First-principles data

Calculations on Na3AuTe2 (space group R-3c) with r2SCAN+D4 yield a formation enthalpy of -0.87 eV per atom. With HSE06, we obtain for CuSbF6 (space group R-3) a net magnetic moment μ of 0.00 μB/atom. With OFR2, we obtain for BaPdO3 (space group P63mc) a formation enthalpy of -1.63 eV per atom. With BEEF-vdW, we obtain for CsCuTe (space group P63/mmc) a single-crystal elastic constant C13 of 8.30 GPa, a single-crystal elastic constant C33 of 37.24 GPa, a single-crystal elastic constant C44 of 11.43 GPa, a VRH Poisson's ratio of 0.235, a vL (polycrystal) of 2.960 km s⁻¹ and a polycrystalline shear wave velocity of 1.741 km s⁻¹. With optPBE-vdW, we obtain for Au2B (space group P63/mmc) a formation enthalpy of 0.52 eV per atom. With BLYP, we obtain for SrZrP2O8 (space group P-3) a reciprocal of the direction-averaged inverse hole effective mass of 2.275 m0. With optPBE-vdW, we obtain for Sb4Se3 (space group R-3m) a theoretical band-gap energy of 0.00 eV. Calculations on KAsO3 (space group R-3) with r²SCAN yield a cell volume per atom of 13.1 Å³ per atom. When KAsO3 (P21/c) is measured, the volume is 17.18 Å³/atom (100 K, diffraction). Calculations on D022 VAl3 (space group I4/mmm) (under uniaxial strain of +1.6% in the [100] direction) with LDA yield a cell volume per atom of 14.2 Å³ per atom. Calculations on CaCdCu4O6 (space group Pmm2) ((100) biaxial strain, ε = +1.5%) with r²SCAN yield an electronic DOS in a window of about ±0.4 eV centered on the Fermi energy of 0.286 states/eV per atom, a strain energy Es of 1.831 meV per atom and a mean in-plane stress (negative in compression) of 1.632 GPa. With HISS+SOC, we obtain for Zr2SiSb3 (space group P-4m2) an electronic DOS in a window of about ±0.2 eV centered on the Fermi energy of 0.211 states/eV per atom. With r²SCAN, we obtain for V2AlC MAX phase (space group P63/mmc) (-2% uniaxial strain along [11-20]) a cell volume per atom of 11.7 Å³ per atom.